Computed values

Task: estimate the PBEsol on HSE06 bands+SOC result for K1 Rh1 Te2 (#164).
Answer: 300 K electron mobility averaged over x, y and z 485.2 cm²/Vs, in-plane (basal) electron mobility at 300 K 618.1 cm²/Vs, c-axis component of the electron mobility tensor at 300 K 219.4 cm²/Vs, p-type carrier mobility at 300 K (orientational average) 150.8 cm²/Vs, hole mobility perpendicular to the c axis at 300 K 215.9 cm²/Vs and 300 K hole mobility along the crystallographic c axis 20.75 cm²/Vs

Q: What does DFT (PBEsol) give for In1 Ni1 Pd1 (#129) (fixed PdNiGe cell)?
A: The electronic density of states near the Fermi level (within about 0.2 eV) is 0.516 states/eV per atom.

Task: estimate the GW (G₀W₀@HSE06) result for Al2 Se1 Sn1 (#122) (under biaxial strain of +3% in the (110) plane, other dimensions fixed).
Answer: calculated lowest direct band-gap energy E_dir 1.547 eV

Task: estimate the rVV10 result for S4 Se2 Ti1 V2 (#164).
Answer: electronic density of states near the Fermi level (within about 0.2 eV) 0.408 states/eV per atom, DOS spin polarization near EF 19.79 % and highest spin moment of any atom 0.904 Bohr magnetons

Q: What does HSE06 hybrid DFT give for Nb1 Ni8 V3 (#71)?
A: The electronic density of states near the Fermi level (within about 0.4 eV) is 0.364 states/eV per atom.

Task: estimate the DFT (PBEsol) result for Fe4 Pd1 V1 (#216) (remark: doubtful).
Answer: formation energy from the elements -0.08 eV per atom

Q: What does HSE06 hybrid DFT give for Ti6O (P-31m) (-1% biaxial strain in the (11-20) plane)?
A: The atomic volume is 14.8 Å3/atom.
As measured, unstrained Ti6O (P-31m) has a volume of 15.43 Å³/atom (diffraction).

Task: estimate the MACE-MPA-0 (machine-learned potential) result for Be4 Se2 Te3 Zn1 (#119).
Answer: c44 39.74 GPa, Voigt-Reuss-Hill Poisson ratio ν_VRH 0.285, polycrystalline longitudinal sound velocity 4.721 km/s, S-wave velocity of the polycrystalline material 2.587 km/s and Debye temperature from elastic constants 307.0 K